Simulation summary

LiNbO3-type magnesium metatitanate (space group R3c, rhombohedral), Sn incorporated on the Mg sublattice, 1 in 8 by PBEsol → computed largest gap near EF 2.261 eV, computed occupied-unoccupied gap 1.108 eV; vs experiment: undoped MgTiO3 (geikielite, R-3): band gap = 3.7 eV
cubic CaSiO3 perovskite (space group Pm-3m), Sr substituting for Ca, 1 in 8 by mBEEF → computed largest gap near EF 4.489 eV, computed occupied-unoccupied gap 4.489 eV
BeZnTe₂ (space group P3m1, trigonal) by PBEsol → computed largest gap near EF 1.653 eV, computed occupied-unoccupied gap 1.653 eV
MgVO3 (space group Cmcm), Bi substituting for V, 1 in 8 by HSE06 (remark: doubtful) → computed largest gap near EF 2.752 eV
InGa₃Al₂Sb₆ (space group C2, monoclinic), neutral Ga-on-Al antisite (site 2 of 2), 36-atom cell by HSE06 → computed largest gap near EF 0.950 eV, computed occupied-unoccupied gap 0.950 eV
orthorhombic perovskite SZO (space group Pnma, orthorhombic), Ag incorporated on the Sr sublattice, 1 in 8 by HSE06 → computed largest gap near EF 3.800 eV, computed occupied-unoccupied gap 1.427 eV, net spin magnetic moment per cell 1 μ_B, largest atomic spin magnetic moment 0.376 μ_B
strontium orthogermanate (space group P2₁/m, monoclinic), neutral interstitial F atom, 28-atom cell by PBEsol → computed largest gap near EF 3.253 eV, computed occupied-unoccupied gap 0.539 eV
ordered MoS₀.₅Se₁.₅ (space group Pmm2, orthorhombic) by RS-DDH → computed largest gap near EF 1.172 eV, computed occupied-unoccupied gap 1.172 eV
CsRbOsO₄ (space group I-4, tetragonal), Ca incorporated on the Rb sublattice, 1 in 4 by HSE06 (remark: doubtful: the run may have ended in a false, metastable or unconverged electronic or spin state) → computed largest gap near EF 1.902 eV, computed occupied-unoccupied gap 0.402 eV
RbTlBr₃ (space group R-3, rhombohedral) by BEEF-vdW → computed largest gap near EF 1.836 eV, computed occupied-unoccupied gap 0.986 eV
CdZnGeO₄ (space group Cmcm, orthorhombic), Hg incorporated on the Cd sublattice, 1 in 4 by DD-RSH-CAM → computed largest gap near EF 4.062 eV, computed occupied-unoccupied gap 4.062 eV
Ge₆SnSe₈, neutral Sn-on-Se antisite (next to 2 Ge and 1 Sn) in a sheet, 30-atom cell by HISS → computed largest gap near EF 0.877 eV, computed occupied-unoccupied gap 0.877 eV
AgBiF₄ (space group I4₁md, tetragonal), Pb incorporated on the Bi sublattice, 1 in 4 by HSE06 → computed largest gap near EF 3.156 eV, computed occupied-unoccupied gap 1.255 eV, net spin magnetic moment per cell 1 μ_B, largest atomic spin magnetic moment 0.585 μ_B
r-boron nitride, Si incorporated on the N sublattice, 1 in 32 by LDA → computed largest gap near EF 1.952 eV, computed occupied-unoccupied gap 0.489 eV; vs experiment: undoped BN (3-layer polytype, R3m): optical gap = 5.95 eV (8 K, micro-photoluminescence)
silicon dioxide (space group P-1, triclinic) by PBEsol+D3(BJ) → computed largest gap near EF 5.848 eV, computed occupied-unoccupied gap 5.848 eV; vs experiment: SiO2 (phase not stated): band gap = 9.0 eV (indirect)
Mg₃VO₄ (space group P2/c, monoclinic) by GW (G0W0 from r²SCAN) → computed largest gap near EF 3.201 eV, computed occupied-unoccupied gap 3.201 eV
SrCuInS3 (space group Cmcm), I substituting for S (5-fold site), 1 in 18 by r²SCAN → computed largest gap near EF 0.651 eV, computed occupied-unoccupied gap 0.000 eV
ordered HfGe₀.₅Si₀.₅O₄ (space group Cmmm, orthorhombic), neutral O-site vacancy (next to 1 Ge, 1 Hf and 1 Si), 24-atom cell by r²SCAN → computed largest gap near EF 2.232 eV, computed occupied-unoccupied gap 2.232 eV
RbK₂H₂F (space group I4/mmm, tetragonal) by MN12-SX → computed largest gap near EF 4.155 eV, computed occupied-unoccupied gap 4.155 eV
Ca₂SbAt (space group R-3m, rhombohedral), Br incorporated on the At sublattice, 1 in 7 by HSE06 → computed largest gap near EF 1.715 eV, computed occupied-unoccupied gap 1.715 eV
LaLuSc₂O₆ (space group Imm2, orthorhombic), Mg incorporated on the Sc sublattice, 1 in 6 by HSE06 (remark: doubtful: the run may have ended in a false, metastable or unconverged electronic or spin state) → computed largest gap near EF 4.799 eV, computed occupied-unoccupied gap 0.000 eV
copper(II) molybdate-III, Hf incorporated on the Cu sublattice, 1 in 4 by LC-ωPBE (remark: not the ground state; doubtful) → computed largest gap near EF 4.508 eV
Mg2AgInS4 (space group Cm), neutral S vacancy (next to 1 Ag, 2 In and 1 Mg), 32-atom cell by r²SCAN → computed largest gap near EF 0.514 eV, computed occupied-unoccupied gap 0.514 eV
wurtsalt ZnZrN2 (space group P3m1) by HSE06 → computed largest gap near EF 3.260 eV, computed occupied-unoccupied gap 3.260 eV